Simulation summary

| Crystal | Space group | Case | Functional | Remark | Result | experiment |
|---|---|---|---|---|---|---|
| Rb2PtAs2 | Cmmm | - | PBE | - | average volume per atom 31.8 Å³/atom | - |
| NaCo4O8 | I4/m | - | r2SCAN | - | average volume per atom 9.6 Å³/atom | - |
| TiNbGaC | R-3m | - | r2SCAN | - | shear modulus μ 90.2 GPa; tensile modulus 229 GPa | - |
| scheelite-type BaWO4 | - | - | G₀W₀@r2SCAN (with r2SCAN's spin-orbit coupling added) | - | theoretical direct bandgap E_g,dir (G0W0 with SOC) 7.32 eV; theoretical energy of the minimum direct gap above E_g in G₀W₀ with SO coupling 0.07 eV | - |
| PtSeS | P3m1 | - | r2SCAN+rVV10 | - | E_form -0.43 eV atom⁻¹ | - |
| NbSCl | R3m | - | r2SCAN+rVV10 | - | magnetic moment per atom 0.00 Bohr magnetons per atom | - |
| NbTe2Br6 | P-1 | - | HSE06 | - | theoretical E_g^dir 1.33 eV | - |
| Ba4Bi2O9 | P-3m1 | - | r2SCAN | - | E_form -2.11 eV atom⁻¹ | - |
| CsCl-type LaIn | - | - | PBE | - | crystallographic density D_x 6.77 g/cc; cohesive energy (E_coh) 3.79 eV atom⁻¹; density of states at the Fermi level 0.53 per eV per atom | - |
| CaPd3Si2 | Imma | - | r2SCAN | - | E_form -0.82 eV atom⁻¹ | - |
| YNiAl | P-62m | - | the RPA on formation and cohesion (on PBEsol's orbitals) | - | E_f (RPA) -0.61 eV atom⁻¹ | - |
| FeGe2S5 | Ccc2 | - | r2SCAN | - | magnetic moment per atom 0.00 Bohr magnetons per atom | - |
| Rb2CoI4 | P21/m | - | r2SCAN | - | maximum local magnetic moment 2.46 μ_B; saturation magnetic polarisation J_s 0.00 T; energy advantage of parallel spin alignment over the best alternative arrangement -2 meV per magnetic atom | - |
| Fe4Co4Rh | P4/mbm | - | r2SCAN | - | average volume per atom 11.8 Å³/atom | - |
| CuFe2VS4 | Fmm2 | - | r2SCAN+rVV10 | - | crystallographic density D_x 3.93 g/cc; cohesive energy (E_coh) 4.57 eV atom⁻¹ | - |
| CuAl2PN4 | I-4 | - | HSE06 | - | theoretical VBM–CBM gap 3.55 eV | - |
| PbMnO3 | R-3 | - | r2SCAN+U+rVV10 | - | E_form -1.68 eV atom⁻¹ | - |
| TaTcO4 | P-1 | - | r2SCAN | the magnetic order is undecided | magnetic moment per atom 0.17 Bohr magnetons per atom | - |
| Na3VS4 | I-43m | - | PBE | - | crystallographic density D_x 2.31 g/cc; formation energy with respect to competing phases 37 meV/atom; cohesive energy (E_coh) 3.64 eV atom⁻¹ | - |
| NaTl2InF6 | P-3m1 | - | PBE0 | - | average volume per atom 24.0 Å³/atom | - |
| Mn2GeRuO6 | R3 | transition: Curie | r2SCAN linear response, Monte Carlo | - | linear-response Curie temperature T_C 374 K | - |
| FeP2O7 | P21 | - | r2SCAN+U | - | magnetic moment per atom 0.00 Bohr magnetons per atom | - |
| NiPuCl6 | R-3 | - | r2SCAN+U | - | E_form -1.63 eV atom⁻¹ | - |
| Ba2AuBi | Fm-3m | - | r2SCAN | - | crystallographic density D_x 7.76 g/cc; formation energy with respect to competing phases 6 meV/atom; cohesive energy (E_coh) 3.48 eV atom⁻¹ | - |
| C40 VSi2 | P6422 | - | PBEsol, at 300 K with vibrations | - | PBEsol volume at 300 K including vibrational effects 12.57 Å³/atom | volume 12.82 Å³/atom (diffraction) |
| RbMn2SbTe | I4mm | - | HSE06 | - | theoretical VBM–CBM gap 1.46 eV | - |
| CrVOF5 | P21 | - | PBE | - | maximum local magnetic moment 2.27 μ_B; saturation magnetic polarisation J_s 0.00 T; energy advantage of parallel spin alignment over the best alternative arrangement -5 meV per magnetic atom | - |
| RbMg2Mn2As3 | P4mm | - | r2SCAN+rVV10 | - | E_form -0.66 eV atom⁻¹ | - |
| AgGe2SbTe4 | R-3m | - | r2SCAN | - | E_form -0.04 eV atom⁻¹ | - |
| ScHfW2B6 | Amm2 | - | r2SCAN | - | average volume per atom 10.0 Å³/atom | - |
| ScPtCu | P4/nmm | - | r2SCAN | - | formation energy with respect to competing phases 38 meV/atom; density of states at the Fermi level 0.41 per eV per atom | - |
| Ba2NdFeO5 | P21/c | - | r2SCAN+U | 4f moments left out | magnetic moment per atom 0.00 Bohr magnetons per atom | - |